crystal	symmetry	system	functional	remark	electron affinity [eV]	experiment
SnGe2	P3m1	(11-20) surface, 8.5 Å film, hydrogen-capped	WC	-	3.57	-
AlTaO4	C2/m	(100) surface, 11.6 Å film	DFT-PBEsol	-	3.76	-
GaP(110)	-	slab thickness = 5.8 Å	HSE06@PBE	-	4.76	electron affinity 3.74 eV ((110) face, photoemission ionisation energy less the band gap)
GaAlNP	P3m1	(11-20) surface, 8.6 Å film	MS2	-	3.71	-
B1 CsCl(001)	-	slab thickness = 10.3 Å	PBE+D3(BJ)	-	1.00	-
monoclinic NaOH(010)	-	slab thickness = 15.2 Å	HSE06@PBE	-	1.29	-
TiSnO4	-	(010)-cut slab, ~10 Å thick ({110} of the parent tetragonal lattice)	RPBE+U	-	5.36	-
NaCdSb(010)	Pnma, no. 62	slab thickness = 11.8 Å	DFT-r2SCAN	-	3.47	-
PbTe(010)	P63/mmc, no. 194	slab thickness = 15.5 Å	DFT-HSE06	-	4.15	PbTe (cubic, Fm-3m): electron affinity 4.6 eV (298 K)
BiSb3S3Te3	-	2D slab	HSE06@PBE	doubtful	4.50	-
Hg2Zn3S5(11-20)	R3m, no. 160	slab thickness = 5.9 Å	DFT-r2SCAN	-	4.09	-
GeSiO4(010)	Pc, no. 7	slab thickness = 15.3 Å	DFT-PBEsol	-	5.12	-
wurtzite BN(11-20)	-	slab thickness = 6.4 Å	DFT-PBE	-	2.87	BN (cubic, F-43m): electron affinity -0.3 eV
Na2CuInP2	-	(001)-cut slab, ~7 Å thick, outermost Na replaced by Li	DFT-PBE	-	2.76	-
stishovite (SiO2)	P42/mnm	(001) surface, 6.7 Å film	HSE06@PBE	-	3.99	SiO2 (amorphous): electron affinity 0.9 eV (300 K, approximate)
InGaNAs(11-20)	P3m1, no. 156	slab thickness = 7.4 Å	DFT (LDA)	-	4.54	-
SnSiO4(110)	I41/amd, no. 141	slab thickness = 7.0 Å	DFT-PBE	-	6.15	-
Ga3P2As(11-20)	P3m1, no. 156	slab thickness = 3.9 Å	PBEsol+D3	-	3.77	-
InGaSe2	P3m1, no. 156	2D slab, 2 monolayers	DFT (LDA)	doubtful	4.81	-
tetragonal rutile SnO2(100)	-	slab thickness = 9.5 Å	HSE06@PBE	-	6.25	SnO2 (P42/mnm): electron affinity 4.3 eV
rhombohedral MoS2	-	2D slab, 5 monolayers	PBE+D3(BJ)	doubtful	4.18	MoS2 (P63/mmc): electron affinity 4 eV
In2CS(11-20)	P3m1, no. 156	slab thickness = 3.8 Å	HSE03	-	3.78	-
SnGe3(10-10)	P-3m1, no. 164	H-capped slab of thickness 14.4 Å	DFT-PBEsol	-	4.07	-
θ-Al2O3(100)	-	slab thickness = 22.9 Å	DFT-PBEsol	-	2.50	Al2O3 (phase not stated): electron affinity 1.92 eV
monoclinic AlNbO4(100)	C2/m, no. 12	slab thickness = 5.8 Å	HSE06@PBE	-	3.03	-
ScTaO4(010)	P-1, no. 2	slab thickness = 5.1 Å	DFT-PBEsol	-	1.22	-